{"formula": "LiRhNiGa", "sg": "F-43m", "xc": "r2SCAN meta-GGA", "elastic constant C44 [GPa]": 89.93, "Poisson's ratio (Hill average)": 0.301, "longitudinal speed of sound in a polycrystal [km/s]": 5.540, "transverse speed of sound in a polycrystal [km/s]": 2.956, "elastic Debye temperature [K]": 428.4}
{"formula": "orthorhombic Al3BP3Sb", "sg": "#38", "xc": "OFR2", "mean electron mass [electron masses]": 0.37}
{"formula": "tetragonal AuCo2Fe2Ga2Ni", "sg": "#115", "xc": "vdW-DF-cx", "net moment [μB per atom]": 1.0}
{"formula": "tetragonal YLu2Ag3 intermetallic", "sg": "#123", "xc": "r2SCAN meta-GGA", "energy of formation [eV per atom]": -0.3}
{"formula": "cubic PdAgZnAl intermetallic", "sg": "#216", "case": "at the lattice parameters of PdAgZnIn", "xc": "HSE06 hybrid DFT", "density of states within about 0.2 eV of the Fermi level [states/eV per atom]": 0.256, "mean Fermi velocity [10⁵ m/s]": 13.72, "shear modulus (Hill average) [GPa]": 22.08, "Young's modulus (Hill average) [GPa]": 59.65, "elastic constant C11 [GPa]": 79.90, "elastic constant C12 [GPa]": 59.87}
{"formula": "trigonal CdO2S2Sr2Zn", "sg": "#156", "xc": "HSEsol", "calculated band gap [eV]": 3.2}
{"formula": "GaB4As3PSb", "sg": "P1", "case": "at 6 GPa", "xc": "r2SCAN meta-GGA", "volume [Å³ per atom]": 15}
{"formula": "orthorhombic Li3Ag2Cu intermetallic", "sg": "#38", "case": "biaxial ε∥ = -2%, (001) plane", "xc": "r2SCAN meta-GGA", "lattice constant a [Å]": 4.366, "lattice constant b [Å]": 2.765, "lattice constant c [Å]": 14.82, "density [g/cm³]": 5.572, "mean distance to the nearest neighbour [Å]": 2.686, "shortest distance from Ag to its first shell of neighbours [Å]": 2.664}
{"formula": "orthorhombic C4H12Si", "sg": "#62", "case": "external pressure of 4 GPa", "xc": "DD-PBE0", "calculated smallest direct gap [eV]": 9.746}
{"formula": "rhombohedral AsLuO3", "sg": "#160", "xc": "DFT (PBEsol)", "remark": "doubtful: two programs disagree under PBEsol", "mean electron mass [electron masses]": 0.90}
{"formula": "cubic TiTa3 intermetallic", "sg": "#225", "xc": "sX-LDA", "calculated band gap [eV]": 0.0}
{"formula": "hexagonal yttrium cobalt germanide (YCoGe)", "sg": "#194", "xc": "DFT (PBEsol)", "lowest optical phonon at the zone centre (negative if imaginary) [cm⁻¹]": 46.84}
{"formula": "orthorhombic molybdenum oxide (MoO3)", "sg": "#63", "case": "biaxial ε∥ = +1.6%, (100) plane", "observed": "MoO3 (orthorhombic alpha-MoO3, Pnma): smallest direct gap = 3.2 eV (nanostructure, diffuse reflectance spectroscopy)", "xc": "r²SCAN+rVV10", "calculated smallest direct gap [eV]": 1.216}
{"formula": "tetragonal strontium scandium antimonide (SrScSb)", "sg": "#139", "xc": "DFT (PBEsol)", "volume [Å³ per atom]": 29}
{"formula": "RbLiHgSe2", "sg": "I-4m2", "xc": "DFT (PBEsol)", "calculated smallest direct gap [eV]": 0.669}
{"formula": "rhombohedral WTa2Co intermetallic", "sg": "#166", "xc": "PET-OMat-S (machine-learned potential)", "remark": "without LO-TO splitting", "top optical phonon [cm⁻¹]": 209}
{"formula": "orthorhombic Ir3AgCu4 intermetallic", "sg": "#25", "xc": "DFT (PBEsol)", "density [g/cm³]": 14.73, "mean distance to the nearest neighbour [Å]": 2.559, "lattice constant a [Å]": 2.672, "lattice constant b [Å]": 7.547, "lattice constant c [Å]": 5.247, "mean distance from the Ir site to its 12 nearest neighbours [Å]": 2.655}
{"formula": "Ca3SeTe2", "sg": "P-3m1", "xc": "HSE06 hybrid DFT", "mean electron mass [electron masses]": 0.35}
{"formula": "tetragonal NbTa7 intermetallic", "sg": "#123", "xc": "PBEsol+DMFT", "calculated band gap [eV]": 0.0}
{"formula": "cubic GeO6Sr2V", "sg": "#225", "case": "shear strain of +1.5% between the [001] and [110] directions", "xc": "BLYP", "net moment [μB per atom]": 0.1}
{"formula": "trigonal TaMoCo8Al2 intermetallic", "sg": "#156", "xc": "SevenNet-l3i5 (machine-learned potential)", "shear modulus (Hill average) [GPa]": 58.73, "Young's modulus (Hill average) [GPa]": 160.6, "elastic constant C11 [GPa]": 309.4, "elastic constant C12 [GPa]": 154.9, "elastic constant C13 [GPa]": 146.7, "elastic constant C33 [GPa]": 303.8}
{"formula": "monoclinic manganese aluminum germanide (Mn16AlGe12)", "sg": "#8", "xc": "DFT (PBE)", "energy of formation [eV per atom]": 0.0}
{"formula": "Co6NiTa2Ti2", "sg": "P3m1", "xc": "HSE06 hybrid DFT", "energy of formation [eV per atom]": 0.2}
{"formula": "C10H12Br2CuN4O2", "sg": "P-1", "case": "at 1 GPa", "xc": "Hartree-Fock", "net moment [μB per atom]": 0.0}
{"formula": "monoclinic TaNb2Ru8Co intermetallic", "sg": "#8", "case": "biaxial ε∥ = -1%, (001) plane", "xc": "DFT (PBEsol)", "calculated band gap [eV]": 0.0}
{"formula": "trigonal calcium zinc oxide (CaZn2O3)", "sg": "#156", "xc": "r2SCAN meta-GGA", "energy of formation [eV per atom]": -2.0}
{"formula": "AlIn2N2P", "sg": "P3m1", "xc": "HSE06 hybrid DFT", "density of states within about 0.2 eV of the Fermi level [states/eV per atom]": 0.072}
{"formula": "MgScCuZn", "sg": "F-43m", "xc": "HSE06 hybrid DFT", "calculated band gap [eV]": 0.0}
{"formula": "tetragonal calcium iron nickel silicide (CaFeNiSi2)", "sg": "#119", "case": "biaxial ε∥ = -3%, (001) plane", "xc": "WC", "density of states within about 0.2 eV of the Fermi level [states/eV per atom]": 0.448, "energy relative to the unstrained cell [meV/atom]": 21.76, "mean in-plane stress, positive in tension [GPa]": -7.990}
{"formula": "orthorhombic strontium iron oxide (SrFe2O4)", "sg": "#74", "xc": "r2SCAN meta-GGA", "transverse speed of sound in a polycrystal [km/s]": 3.415, "elastic Debye temperature [K]": 488.3}
{"formula": "trigonal Ru4RhNi intermetallic", "sg": "#156", "case": "external pressure of 7.5 GPa", "xc": "r2SCAN meta-GGA", "change in volume [%]": -2.302}
{"formula": "trigonal Sc4TiMnCo6 intermetallic", "sg": "#164", "xc": "DFT (PBEsol)", "volume [Å³ per atom]": 13}